Computed values

When orthorhombic GdPd2In in Immm is calculated with DFT-r2SCAN, the volume per atom is 19.6 Å³/atom. In experiments on GdPd2In (Fm-3m), the volume is 19.27 Å³/atom (diffraction).
When rhombohedral ordered AlP0.4Sb0.6 in R3m is calculated with PET-MAD-S 1.6 (machine-learned potential), the bulk elastic modulus is 60 GPa.
When Ba2SrCaAu in P4/mmm is calculated with PET-OMat-S (machine-learned potential), the bulk elastic modulus is 17 GPa.
We ran DFT-PBEsol on tetragonal MgScNi in I4mm and found that its lowest q = 0 optical phonon frequency ν_opt (minus sign if imaginary) is 182.0 cm-1, its phonon-limited basal-plane resistivity at room temperature is 16.74 μΩ·cm, its c-axis resistivity due to electron-phonon scattering at room temperature is 17.57 μΩ·cm, its dimensionless electron–phonon coupling λ_el-ph is 0.317 and its average distance an electron travels between collisions at room temperature is 8.079 nm.